Simulation summary

monoclinic Tl$_4$TiSnO$_6$ in P2$_1$/c, No. 14 | r²SCAN+U | G 19 GPa | E-modulus 47 GPa
rhombohedral Ti$_2$CN in R-3m, No. 166 | DFT (r2SCAN) | G 209 GPa | E-modulus 502 GPa [experiment: Ti2CN (alloy, Fm-3m): Young's modulus 430 GPa (sound velocity)]
rhombohedral Sn$_4$As in R-3m, No. 166 | DFT (r2SCAN) | G 27 GPa | E-modulus 68 GPa
cubic barium dichloride | r²SCAN+rVV10 | G 13 GPa | E-modulus 36 GPa